Task: estimate the PBEsol result for In2GaAlSe6 (R3, no. 146).
Answer: volume 23.0 Å³/atom

Task: estimate the PBEsol result for Ge3Si (P3m1, no. 156) (uniaxial [1-100] strain of -2.4%).
Answer: volume 21.9 Å³/atom

Task: estimate the BLYP result for Pb2SSe (R-3m) (started as Cm).
Answer: volume 31.0 Å³/atom

As measured, NiAl (Pm-3m) has a volume of 11.96 Å³/atom (diffraction).
Q: What does PBE give for B2 NiAl (Pm-3m, no. 221)?
A: The volume is 12.1 Å³/atom.